{"compound": "2H-AuAlO2", "space_group": "P63/mmc", "method": "PBEsol", "shear modulus (Hill average) [GPa]": 75.84, "Young's modulus (Hill average) [GPa]": 201.1, "elastic constant C11 [GPa]": 316.9, "elastic constant C12 [GPa]": 100.6, "elastic constant C13 [GPa]": 106.6}
{"compound": "TiRuRhAl", "space_group": "F-43m, No. 216", "method": "r2SCAN", "shear modulus (Hill average) [GPa]": 134.1, "Young's modulus (Hill average) [GPa]": 336.2, "elastic constant C11 [GPa]": 423.4, "elastic constant C12 [GPa]": 129.7, "elastic constant C44 [GPa]": 126.2, "Poisson's ratio (Hill average)": 0.254}
{"compound": "ordered Hg0.5Cd0.25Zn0.25Te", "space_group": "I-4, No. 82", "method": "LDA", "shear modulus (Hill average) [GPa]": 17.11, "Young's modulus (Hill average) [GPa]": 45.91, "elastic constant C11 [GPa]": 62.15, "elastic constant C12 [GPa]": 41.17, "elastic constant C13 [GPa]": 41.25, "elastic constant C33 [GPa]": 62.25}
{"compound": "ZnGa4As4S", "space_group": "R3m, No. 160", "method": "PET-OMAD-S (machine-learned potential)", "shear modulus (Hill average) [GPa]": 36.54, "Young's modulus (Hill average) [GPa]": 92.29, "elastic constant C11 [GPa]": 121.9, "elastic constant C12 [GPa]": 41.02, "elastic constant C13 [GPa]": 32.01, "elastic constant C33 [GPa]": 130.3}
{"compound": "NbVW2", "space_group": "F-43m, No. 216", "method": "PET-OMAD-S (machine-learned potential)", "shear modulus (Hill average) [GPa]": 66.72, "Young's modulus (Hill average) [GPa]": 182.0, "elastic constant C11 [GPa]": 324.7, "elastic constant C12 [GPa]": 172.1, "elastic constant C44 [GPa]": 61.00, "Poisson's ratio (Hill average)": 0.364}
{"compound": "Ca3ZnAl3Cd2", "space_group": "P-62m", "method": "SevenNet-0 (machine-learned potential)", "remark": "doubtful: it relaxed to a cell whose proportions differ from the given one's by over 8%", "shear modulus (Hill average) [GPa]": 16.90, "Young's modulus (Hill average) [GPa]": 44.98, "elastic constant C11 [GPa]": 64.85, "elastic constant C12 [GPa]": 32.93, "elastic constant C13 [GPa]": 35.01, "elastic constant C33 [GPa]": 63.05}
{"compound": "H5NCl2", "space_group": "Imm2, No. 44", "method": "rVV10", "shear modulus (Hill average) [GPa]": 5.49, "Young's modulus (Hill average) [GPa]": 14.87, "Poisson's ratio (Hill average)": 0.355}
{"compound": "TaB2", "space_group": "P63/mmc, No. 194", "method": "PET-OMat-S (machine-learned potential)", "shear modulus (Hill average) [GPa]": 200.3, "Young's modulus (Hill average) [GPa]": 480.2, "elastic constant C11 [GPa]": 502.5, "elastic constant C12 [GPa]": 87.69, "elastic constant C13 [GPa]": 178.3, "elastic constant C33 [GPa]": 507.0, "measured": "TaB2 (P6/mmm): shear modulus 228 GPa (powder), Young's modulus 550 GPa"}